Formula & Symmetry & Case & expt. & Method & Remark & Result \\
\hline
MgSiN$_{2}$ & P3m1 & (0001) in-plane biaxial strain of +1.5%, no out-of-plane cell relaxation & - & GGA-PBE & - & nearest-neighbor distance averaged over all atoms 1.806 Å; shortest Si–neighbor distance in the first coordination shell 1.652 Å; maximum first-shell bond length around silicon 1.652 Å \\
TiMoRu$_{2}$Si$_{2}$ & Pmc2$_{1}$ & fixed TiMoCo$_{2}$Si$_{2}$ cell & - & GGA-PBE & - & D(E) averaged from about 0.4 eV below to about 0.4 eV above E$_{F}$ 0.695 states/eV per atom \\
YMnBi$_{2}$ & I4/mmm & - & - & MACE-MPA-0 (machine-learned potential) & - & enthalpy of formation -0.3 eV/atom \\
Ge$_{2}$CO$_{6}$ & C222 & fixed Si$_{2}$CO$_{6}$ cell & - & PW91 & - & average electron effective mass 0.52 m_e \\
PtPdIr$_{2}$Si$_{4}$ & Pm & - & - & GGA-PBE & - & mean distance between the iridium site and the 10 closest atoms 2.662 Å \\
Hf2Co12P7 & P-6 & - & - & SevenNet-0 (machine-learned potential) & - & lowest optical phonon frequency at Γ (imaginary shown as negative) -59.03 cm-1 \\
VCr$_{2}$ & P$\bar{3}$m1 & - & - & GGA-PBEsol & - & enthalpy of formation 0.3 eV/atom \\
ordered Sb$_{2}$Te$_{1.5}$Se$_{1.5}$ & Cm & - & - & LDA & - & mean atomic volume 28 Å³ per atom \\
CuGa$_{2}$O$_{4}$ & Fd$\bar{3}$m & - & density = 6.17 g/cm³ (spinel, X-ray density), a = 8.31 Å (spinel) & GGA-PBE & not the ground state & mass per unit volume 5.888 g/cm3; nearest-neighbor distance averaged over all atoms 2.004 Å; unit-cell parameter a 8.445 Å; mean distance between the copper site and the 4 closest atoms 1.998 Å \\
ordered PtS$_{1.5}$Se$_{0.5}$ & P3m1 & - & - & PBE+D3(BJ) & - & calculated minimum direct energy gap 0.809 eV \\
NbReS4 & P-6m2 & - & - & rVV10 & - & net magnetic moment μ 0.0 μB/atom \\
WReSe$_{3}$Te & P3m1 & - & - & PBE+D3(BJ) & - & net magnetic moment μ 0.1 μB/atom \\
MoAg & P$\bar{6}$m2 & - & - & MACE-MPA-0 (machine-learned potential) & - & modulus of rigidity (Hill average) 25.04 GPa; aggregate Young's modulus Y (VRH) 71.21 GPa; elastic stiffness coefficient c$_{11}$ 198.4 GPa; elastic stiffness coefficient c$_{12}$ 185.0 GPa; elastic stiffness coefficient c$_{13}$ 86.26 GPa; elastic stiffness coefficient c$_{33}$ 260.5 GPa \\
W$_{3}$Re & Pm$\bar{3}$n & -3% equibiaxial strain in (001) & - & SevenNet-l3i5 (machine-learned potential) & - & mean atomic volume 16 Å³ per atom \\
MgSnO2 & P4mm & - & - & r²SCAN+D3(BJ) & doubtful: it includes the strain energy of another functional's geometry & enthalpy of formation -1.9 eV/atom \\
ordered LiTa$_{0.5}$Nb$_{0.5}$O$_{3}$ & C2/c & - & - & vdW-DF & doubtful: it includes the strain energy of another functional's geometry & energy relative to the C2 ordering -0.153 meV atom⁻¹ \\
Y$_{2}$PdInGe$_{4}$ & P4/mmm & - & - & GGA-PBEsol & - & mass per unit volume 7.437 g/cm3; nearest-neighbor distance averaged over all atoms 2.935 Å; unit-cell parameter a 4.372 Å; unit-cell parameter c 8.056 Å; mean distance between the germanium site and the 12 closest atoms 3.013 Å \\
Zr2TiN3 & C2/m & - & - & BLYP & - & D(E) averaged from about 0.4 eV below to about 0.4 eV above E$_{F}$ 0.370 states/eV per atom \\
ScInGa2O6 & R3 & +1.5% biaxial strain in the (0001) plane, other dimensions held & - & r²SCAN & doubtful & directionally averaged hole effective mass (harmonic mean) 2.157 m_e \\
ordered In$_{0.25}$Ga$_{0.5}$Sc$_{0.25}$N & P$\bar{4}$2m & ε_[100] = -1%, uniaxial & - & GFN1-xTB (tight binding) & - & mean atomic volume 12 Å³ per atom \\
TiW$_{3}$ & P2/m & ε_[001] = -1.5%, uniaxial & - & LDA & - & unit-cell parameter a 2.742 Å; length of lattice vector b 4.416 Å; unit-cell parameter c 5.076 Å; mass per unit volume 16.45 g/cm3; nearest-neighbor distance averaged over all atoms 2.649 Å; shortest Ti–neighbor distance in the first coordination shell 2.662 Å \\
ordered Ta$_{0.5}$Nb$_{0.5}$RuCo & Imm2 & - & - & r²SCAN & - & D(E) averaged from about 0.2 eV below to about 0.2 eV above E$_{F}$ 1.304 states/eV per atom \\
ordered Ba$_{0.5}$Sr$_{0.5}$TiO$_{3}$ & Imm2 & +1.5% equibiaxial strain in (001) & Ba0.5Sr0.5TiO3 (alloy, Pm-3m): smallest direct gap = 3.96 eV (film, optical transmittance) & GGA-PBE & - & calculated minimum direct energy gap 2.148 eV \\
Ba$_{2}$HfPbO$_{6}$ & P4/mmm & - & - & SevenNet-0 (machine-learned potential) & - & mean atomic volume 16 Å³ per atom \\